Simulation summary

According to PET-OMat-S (machine-learned potential), the (110) TiVFe2 surface in P4/mmm (4.1 Å thick layer) has a surface energy γ of 2.32 J m-2.

At the DFT-PBE level, Ba2Sr3Ta2Nb2O15 in P3m1 shows a calculated energy band gap of 3.19 eV.

According to DFT-r2SCAN, the (100) surface of In5P4As in I-4m2 (6.4 Å film) has an ionisation energy of 5.33 eV.

According to DFT-r2SCAN, the (11-20) K4ZnAs2 surface in R-3m (5.7 Å thick layer) has an ionisation energy of 2.08 eV.

According to DFT-PBEsol, a neutral scandium-site vacancy in Sc2InGaN4 in R-3m (periodic cell with 32 atoms) (remark: doubtful: the moment doesn't fit the electron count, so bands are partly filled on this k-mesh) has a total spin magnetic moment of the cell of 1.227 μB and a largest single-site spin moment (m_max) of 0.203 μB.

At the DFT-PBE level, the (10-10) surface of HfN (hafnium nitride) in P6_3/mmc (13.6 Å thick layer) shows a calculated energy band gap of 0.00 eV. Experimentally, bulk HfN (Fm-3m) has a band gap of 0 eV (a metal, no gap).

At the DFT-PBE level, the (11-20) surface of CoNiCu in P3m1 (5.0 Å film) shows a density of electronic states g(E) within roughly 0.2 eV on either side of the Fermi level of 1.175 states/eV per atom, a spin polarisation near the Fermi level of -71.66 % and a largest single-site spin moment (m_max) of 1.882 μB.

At the MS2 level, the (100) PtCuAl4 surface in I422 (12.3 Å thick layer) (remark: doubtful: it includes the strain energy of another functional's geometry) shows a surface energy γ of 1.61 J m-2.

According to DFT-r2SCAN, ScGaAl2P4 in Pm has a conduction-band effective mass of 0.38 mₑ.

At the DFT-PBEsol level, Pt substituting for Pd in LuPd3 in Pm-3m (1 in 24) shows an a-axis lattice constant of 4.018 angstrom, a mean dopant-site bond length (CN = 12) of 2.841 angstrom and a volume change per atom of 0.030 %.

At the MACE-MPA-0+D3(BJ) (machine-learned potential) level, a two-dimensional (2D) nanosheet of Sb4Se3Te3 in Pm (2L) shows a cleavage energy E_cl of 0.47 J m-2.

According to rev-vdW-DF2, carbon replacing nitrogen (site 1 of 2) in BN (boron nitride) in P-6m2 (1/18 substitution) has a total spin magnetic moment of the cell of 0.999 μB and a largest single-site spin moment (m_max) of 0.270 μB.